Computed values

LuTa7O19 (P-6c2, hexagonal); DFT-HSE06; calculated band gap 4.85 eV
Ga2AlAsTe3 (P1, triclinic); DFT-HSE06; calculated band gap 1.64 eV
Ba2OTe (P4/nmm); DD-r²SCANH with spin-orbit coupling; calculated band gap 3.06 eV; vs lab value: optical gap = 3.0 eV (approximate value)
Li2Co3NbO8 (P63mc); DFT-HSE06; calculated band gap 3.46 eV
La5Ni2Al3 (Cmcm, orthorhombic); DFT-r2SCAN; calculated band gap 0.00 eV
Cd5OS4 (I-4m2, tetragonal); DD-RSH-CAM with spin-orbit coupling; calculated band gap 2.25 eV
TlScZrSe5 (Cmcm, orthorhombic); HSE06 with spin-orbit coupling; calculated band gap 1.18 eV
HfSi2O6 (C2/c, monoclinic); DD-RSH-CAM with spin-orbit coupling; calculated band gap 9.84 eV
PbSb2Te4 (R-3m, rhombohedral); DFT-HSE06; calculated band gap 0.62 eV
SrAlF5 (P21/c, monoclinic); DFT-r2SCAN; calculated band gap 8.43 eV
Lu2CdS4 (Fd-3m); DFT-r2SCAN; calculated band gap 1.57 eV; vs lab value: band gap = 2.5 eV (powder, 300 K, optical)
Gd3Ta12SbO36 (Cm); DFT-r2SCAN; calculated band gap 3.20 eV
monoclinic Sr2SiO4; G0W0 with spin-orbit coupling; calculated band gap 7.60 eV
Cd3ZnSe4 (P-43m, cubic); DFT-HSE06; calculated band gap 1.66 eV
Li2ZrI6 (P-31c, trigonal), NM calculation; r²SCAN+rVV10; calculated band gap 1.80 eV
TlFeF6 (R-3, rhombohedral); DFT-HSE06; calculated band gap 4.27 eV
1T-SnS2; r²SCAN+rVV10; calculated band gap 1.73 eV; vs lab value: band gap = 2.2 eV (CdI2 type, berndtite)
SrCaYBiO6 (P-1, triclinic); DFT-r2SCAN; calculated band gap 2.72 eV
sulvanite-type Cu3TaTe4; DFT-HSE06; calculated band gap 1.79 eV
YZrBi (I4/mmm); DFT-PBEsol; calculated band gap 0.00 eV
Pd2Cu5 (C2/c, monoclinic); DFT-r2SCAN; calculated band gap 0.00 eV
NdZr15O32 (P1, triclinic); PBE0 (remark: 4f levels left out); calculated band gap 2.48 eV
Rb2(SeH)I (P21/m, monoclinic); r²SCAN+rVV10; calculated band gap 3.52 eV
BaTiN2 (P21/c, monoclinic); DFT-HSE06; calculated band gap 2.64 eV
CdBe4Te5 (I-4, tetragonal); G0W0 with spin-orbit coupling; calculated band gap 3.05 eV
Cs3Bi2I6Br3 (P-3m1); r²SCAN+rVV10; calculated band gap 2.17 eV; vs lab value: optical gap = 2.05 eV (powder, diffuse reflectance)
Dy13Tl2 (P-1); DFT-r2SCAN (remark: 4f levels left out); calculated band gap 0.00 eV
Al31Si16SbTe16 (P2, monoclinic); HSEsol; calculated band gap 0.77 eV
KBaAsO4 (Pnma, orthorhombic); DFT-HSE06; calculated band gap 6.03 eV
Li2HfMoO6 (Pc); DFT-r2SCAN; calculated band gap 1.99 eV
MgPdZn2 (I4/mmm); r²SCAN+rVV10; calculated band gap 0.00 eV
ZnBeS2 (R3m, rhombohedral); HSE06+D3; calculated band gap 3.76 eV